Computed values

Q: What does r2SCAN give for Bi2O3 (space group P-421c)?
A: The formation enthalpy is -1.3 eV per atom.
Experiment gives Bi2O3 (P21/c) a formation enthalpy of -577 kJ/mol (298 K).

Q: What does HSE06 give for KBa3SiS3 (space group Pban)?
A: The theoretical band-gap energy is 1.2 eV.

Task: estimate the PBEsol ΔSCF, scaled to measurement result for LaOBr (space group P4/nmm).
Answer: predicted lowest Ce³⁺ 4f → 5d excitation energy 3.57 eV

Task: estimate the r2SCAN result for strontium oxide (Sr₂₇O₂₆) (space group Fm3̄m).
Answer: r2SCAN electronic dielectric constant 3.86

Q: What does r2SCAN give for the (111̄) face of ruthenium niobium oxide (RuNbO₄) (space group P2₁/c)?
A: The electron work function is 5.3 eV.

Q: What does r2SCAN give for NiRu₃Al₄ intermetallic (space group P4/mmm)?
A: The magnetic moment is 0.0 μB/atom.

Q: What does r2SCAN give for NiPS (space group P2₁3) (remark: the magnetic order is undecided)?
A: The largest atom-resolved magnetic moment is 0.50 μ_B, the Js is 0.16 T and the magnitude of the spin polarization at the Fermi level is 51 %.

Task: estimate the HSE06 result for CaCO₃·H₂O (space group Cmcm).
Answer: theoretical minimum direct band gap 6.38 eV

Q: What does RPBE give for the (001) face of rhenium gold aluminum silicide (ReAu₂AlSi) (space group P4/nmm) (slab: large)?
A: The adsorption energy of COOH calculated with the RPBE functional is -0.08 eV, the adsorption energy of HCOO calculated with the RPBE functional is -0.34 eV and the E_ads(COOH) − E_ads(HCOO) (RPBE) is 0.26 eV.

Task: estimate the HSE06 result for cesium potassium germanide (CsKGe₂) (space group P23).
Answer: theoretical minimum direct band gap 1.34 eV

Q: What does r2SCAN give for ilmenite sodium metaantimonate (space group R3̄)?
A: The D_calc is 4.94 g/cm^3, the formation energy ΔEcp relative to the most competing phases is -86 meV per atom and the cohesion energy is 4.22 eV per atom.
Experiment gives it a density of 4.95 g/cm³ (brizziite, calculated from X-ray cell).

Q: What does G0W0 from r2SCAN give for titanium tungsten oxide (Ti₉W₂O₂₄) (space group C2)?
A: The theoretical G₀W₀ quasiparticle band gap is 2.59 eV.

Q: What does r2SCAN+rVV10 give for Sc7GeS5 (space group Cmcm)?
A: The bulk modulus B is 103 GPa.

Task: estimate the r2SCAN result for the (510) surface of Fe3Sn4 (space group C2/m).
Answer: surface energy per unit area 1.0 J/m²

Q: What does r2SCAN give for gallium molybdenum nitride (Ga₃Mo₆N₄) (space group P6̄m2)?
A: The formation enthalpy is -0.3 eV per atom.

Q: What does r2SCAN give for the (101̄0) face of scandium indium aluminum oxide (ScInAl₂O₆) (space group P3̄m1)?
A: The surface energy per unit area is 1.5 J/m².

Task: estimate the r2SCAN+rVV10 result for a neutral Hg vacancy in HgCdTe2 (space group I-42d) (Hg-rich).
Answer: defect formation energy 1.5 eV

Q: What does HSE06 give for MgAl₂S₄ (magnesium thioaluminate) (space group P3̄m1)?
A: The theoretical minimum direct band gap is 3.18 eV.
In the lab, MgAl2S4 (Pnma) shows a band gap of 4.14 eV (single crystal, 300 K, optical energy gap).

Q: What does r2SCAN+rVV10 give for cesium rubidium palladium germanide (CsRbPdGe₂) (space group P4₂/mcm)?
A: The D_calc is 4.41 g/cm^3, the formation energy ΔEcp relative to the most competing phases is 293 meV per atom, the cohesion energy is 2.89 eV per atom and the density of states at the Fermi level is 0.51 per eV per atom.

Q: What does HSEsol give for Ba₁₆CuAl₆TaSb₈S₄₀ (space group Cm)?
A: The theoretical band-gap energy is 1.7 eV.

Q: What does HSE06 give for Y₃AsS₃ (space group I4₁32)?
A: The theoretical minimum direct band gap is 1.35 eV and the theoretical E_gap with SO coupling is 1.27 eV.

Q: What does r2SCAN give for LaWN₃ (lanthanum tungsten nitride) (space group R3c)?
A: The average volume per atom is 13 A^3/atom.

Task: estimate the HSEsol result for lanthanum tin oxide (La₂SnO) (space group C2/c).
Answer: D_calc 6.25 g/cm^3 and formation energy ΔEcp relative to the most competing phases 120 meV per atom

Task: estimate the PBEsol result for titanium ruthenium telluride (TiRuTe) (space group F4̄3m).
Answer: bulk modulus B 162 GPa